{"formula": "orthorhombic Cu3Si", "sg": "Pmmn, #59", "case": "neutral Cu-on-Si antisite defect, 32-atom simulation cell", "xc": "HSE06", "average DOS within approximately ±0.4 eV of the Fermi level [states/eV per atom]": 0.223}
{"formula": "orthorhombic GaNiV4(100) surface", "sg": "Cmmm, #65", "case": "film 3.9 angstroms in thickness", "xc": "HSE06", "electron work function [eV]": 4.30}
{"formula": "rhombohedral Sn2NiBa", "sg": "R-3m, #166", "xc": "r2SCAN+rVV10", "E_f [eV/atom]": -0.52}
{"formula": "monoclinic ordered In0.8Al0.2P0.2As0.8", "sg": "Cm, #8", "case": "neutral Ar interstitial, 30-atom cell, μ_i = μ_i(pure element)", "xc": "MACE-MPA-0 (machine-learned potential)", "defect formation enthalpy ΔH_f [eV]": 1.55}
{"formula": "orthorhombic SnGaAuZr", "sg": "Pmmm, #47", "case": "neutral Ga-on-Au antisite defect, 32-atom simulation cell", "xc": "r²SCAN", "average DOS within approximately ±0.4 eV of the Fermi level [states/eV per atom]": 0.398}
{"formula": "tetragonal BiFeBa2O6", "sg": "I4/mmm, #139", "xc": "r²SCAN", "remark": "not the ground state", "unit cell dimension a [angstrom]": 5.860, "cell length c [angstrom]": 8.288}
{"formula": "B2 MoW", "sg": "Pm-3m", "xc": "RPA@r2SCAN", "mixing energy relative to Mo and W in the Im-3m structure [meV per atom]": -1.789}
{"formula": "CaMgLaAg", "sg": "P4mm", "case": "Cd substituting for Mg, 1 in 8", "xc": "HSE06", "average DOS within approximately ±0.4 eV of the Fermi level [states/eV per atom]": 0.685}
{"formula": "tetragonal MoBa2O4", "sg": "I4/mmm, #139", "xc": "r²SCAN", "average DOS within approximately ±0.2 eV of the Fermi level [states/eV per atom]": 0.391}
{"formula": "orthorhombic VScO4", "sg": "Cmcm, #63", "case": "Nb atom occupying a vanadium lattice site, 1 out of 6", "lab value": "undoped VScO4 (I41/amd): optical gap = 3.49 eV (77 K, lowest band of the luminescence excitation spectrum)", "xc": "AM05", "calculated widest DOS gap near the Fermi level E_F [eV]": 3.158, "calculated electronic gap between occupied and empty levels [eV]": 3.158}
{"formula": "Sc4ZrAg", "sg": "P4/mmm", "xc": "PET-OMat-S (machine-learned potential)", "volume [Å³/atom]": 23.0}
{"formula": "monoclinic Zn5Cu2Rh", "sg": "C2/m, #12", "case": "neutral Rh vacancy, 32-atom simulation cell", "xc": "HSE06", "average DOS within approximately ±0.4 eV of the Fermi level [states/eV per atom]": 0.227}
{"formula": "Ga4BAs4Sb", "sg": "R3m", "case": "(11-20) surface, 3.9 Å film", "xc": "PBEsol", "ionization potential [eV]": 5.30}
{"formula": "Pd2PtTe6", "case": "(11-20) slab, ~10 Å thick ({10-10} of the parent hexagonal lattice), outermost Te replaced by Se", "xc": "vdW-DF3-opt2", "average DOS within approximately ±0.2 eV of the Fermi level [states/eV per atom]": 0.474}
{"formula": "Mg3Ir2ZnSi2", "sg": "P3m1", "case": "Cu substituting for Mg (next to 4 Ir, 4 Mg and 3 Si), 1 in 12", "xc": "optB88-vdW", "average DOS within approximately ±0.4 eV of the Fermi level [states/eV per atom]": 0.305}
{"formula": "orthorhombic SnSrO3", "sg": "Imma, #74", "case": "Mo atom occupying a Sn lattice site, 1 out of 8", "xc": "r2SCAN+D3(BJ)-ATM", "remark": "doubtful: differences from other cells or methods may come from unequal k-meshes, smearings or other settings", "maximum local spin moment [Bohr magnetons]": 1.227}